1. ordered Hf0.25Ti0.75O2 in Cm: PW91 V/N 13 Å3/atom
2. ordered Mg0.375Zn0.625O in P3m1, P3m1 site ordering, fraction of unlike pairs = 38%: r2SCAN meta-GGA (remark: doubtful: it includes the strain energy of another functional's geometry) ΔE relative to the P3m1 ordered structure (25% unlike pairs) -1.705 meV per atom
3. AlInO3 in Pm-3m: MACE-MPA-0 (machine-learned potential) (remark: without LO-TO splitting) highest phonon wavenumber at q = 0 (without LO–TO splitting) 682 cm⁻¹
4. Al2Cu2Pt in R3m: DFT (PBE) a 2.822 Å, unit-cell parameter c 30.86 Å, mass density 8.805 g/cm^3, mean NN distance 2.587 Å
5. HfNiAgO4 in Imma: PBE+U total magnetic moment per atom 0.1 μB per atom
6. PbZn3SSe2Te in Pm: rSCAN calculated direct gap E_g,dir 1.666 eV
7. AgAuLa2Sb4 in P-4m2: PET-OMat-S (machine-learned potential) polycrystalline shear modulus in the Voigt-Reuss-Hill approximation 32.42 GPa, polycrystalline Young's modulus (Hill) 82.47 GPa, elastic modulus C11 105.1 GPa, elastic modulus C12 44.18 GPa, elastic modulus C13 43.33 GPa, elastic modulus C33 76.74 GPa
8. SnFe2 in Cmmm: r2SCAN meta-GGA calculated band gap 0.0 eV
9. ordered PbSe0.5Te0.5 in R-3m, external pressure of 1 GPa: AM05 V/N 31 Å3/atom
10. ordered Ge0.9Si0.1 in I-4m2, +1.5% shear deformation between [100] and [001]: PBE+D3(BJ) softest optical mode frequency at q = 0 (negative if unstable) 60.79 cm⁻¹
11. Ta in Fm-3m: r2SCAN meta-GGA V/N 19 Å3/atom; vs experimental value: Ta (P-421m): volume = 18.41 Å³/atom (diffraction)
12. ordered NbSSe0.5Te0.5 in P3m1, P3m1 site ordering, fraction of unlike pairs = 31%: PBE+D3(BJ) ΔE relative to the P3m1 ordered structure (23% unlike pairs) -12.14 meV per atom
13. ordered LiTa0.5Nb0.5O3 in C2, uniaxial strain ∥ [010]: +3.6%: SevenNet-l3i5+D3(BJ) (machine-learned potential) energy relative to the unstrained structure 7.418 meV per atom, applied uniaxial stress (σ > 0 for tension) 5.604 GPa
14. elpasolite Cs2LiYCl6 in Fm-3m, +2% uniaxial strain along [110]: GLLB-SC (remark: doubtful) directional harmonic mean hole mass ⟨1/m_h*⟩⁻¹ 1.897 m₀
15. AgAu2Sn in Pmm2: r2SCAN meta-GGA electronic density of states near the Fermi level (within about 0.2 eV) 0.275 states/eV per atom
16. W2TeO9 in Cmmm, -3.6% uniaxial strain along [001]: DFT (PBEsol) calculated band gap 0.7 eV